Calculated properties

* NiPd3 (Pmm2): r2SCAN meta-GGA Im ε_inter at ħω = 0.5 eV 115, Im ε_inter at ħω = 0.75 eV 70, Im ε_inter at ħω = 1 eV 44, Im ε_inter at ħω = 1.25 eV 32, Im ε_inter at ħω = 1.5 eV 26, Im ε_inter at ħω = 2 eV 19
* NbCrGaC (P-3m1): r2SCAN meta-GGA Im ε_inter at ħω = 3 eV 18, Im ε_inter at ħω = 5 eV 14
* Zr2Ru5B2Sb (P4/mbm): r2SCAN meta-GGA ΔEf -0.66 eV atom⁻¹
* Ba2Cu2RhO6 (R-3m): r2SCAN meta-GGA magnetic moment on the copper atom 0.49 μB, magnetic moment on the rhodium atom 0.61 μB, magnetic moment on the oxygen atom 0.20 μB
* SrLa2Rh2 (C2/m): r2SCAN meta-GGA Re εr at 633 nm wavelength 2.3, optical dielectric constant (imaginary part, 633 nm) 15
* RuO2 (P42/mnm): r2SCAN meta-GGA log-log slope of magnetic moment versus volume 3.11, bulk modulus B 261 GPa [measured: bulk modulus 270 GPa (single crystal, high-pressure single-crystal X-ray diffraction)]
* Rh3Sn2 (P-3m1): r2SCAN meta-GGA Re εr at 633 nm wavelength 0.36, optical dielectric constant (imaginary part, 633 nm) 18
* C10H6I2 (Cc): r²SCAN+rVV10 shifted to the HSE06 gap long-wavelength refractive index 2.11, high-frequency dielectric constant 4.47, real refractive index (589 nm) 2.40, long-wavelength birefringence 0.458, birefringence (λ = 589 nm) 0.583, absorption threshold for vertical transitions at α = 1 μm⁻¹ 2.12 eV
* CsAg2IBr2 (P2_1/m): r²SCAN+rVV10 Vzz at the I nucleus 25.8 ×10²¹ V/m², EFG asymmetry parameter η at the I site 0.39, magnitude of CQ(I) 428 MHz, max. NQR freq. (I) 125 MHz
* Mg2In (P-62m): r2SCAN meta-GGA plasma frequency ωp 6.11 eV, rms Fermi velocity ⟨v_F²⟩^(1/2) 9.79 ×10⁵ m/s, electrical resistivity times electron MFP 14.0 ×10⁻¹⁶ Ω m², plasma frequency along the direction where it is lowest 5.42 eV, maximum Drude plasma frequency 7.30 eV, ρ × λ (best axis) 10.5 ×10⁻¹⁶ Ω m²
* K3AgNp2S6 (C2/m): r²SCAN+rVV10 calculated bandgap 0.98 eV
* Y4Mg3Ag (P4/mmm): r2SCAN meta-GGA ΔEf -0.16 eV atom⁻¹